DFT results

According to r2SCAN+rVV10, Al<sub>2</sub>Pd<sub>5</sub>Ce [I4/mmm, No. 139] has a volume of 16 Å³ per atom.

According to r2SCAN+rVV10, Ta<sub>4</sub>GaTe<sub>6</sub>Se<sub>2</sub> [Imm2, No. 44] has a volume of 26 Å³ per atom.

According to vdW-DF3-opt2, Pr<sub>2</sub>NCl [P6<sub>3</sub>/mmc, No. 194] has a volume of 21 Å³ per atom.

According to r²SCAN, Cs<sub>2</sub>SiB<sub>4</sub>O<sub>9</sub> [C2, No. 5] has a volume of 14 Å³ per atom.

According to GGA-PBEsol, ZnSr<sub>2</sub>S<sub>3</sub> [Pnma, No. 62] has a volume of 23 Å³ per atom.

According to r2SCAN+rVV10, InAsSe [C2/m] has a volume of 27 Å³ per atom.

According to r²SCAN, AlFe<sub>8</sub>Nb<sub>3</sub> [P3m1, No. 156] has a volume of 13 Å³ per atom.

According to r2SCAN+rVV10, La2Sb [I4/mmm] has a volume of 32 Å³ per atom. Experimentally, it has a volume of 32.32 Å³/atom (diffraction).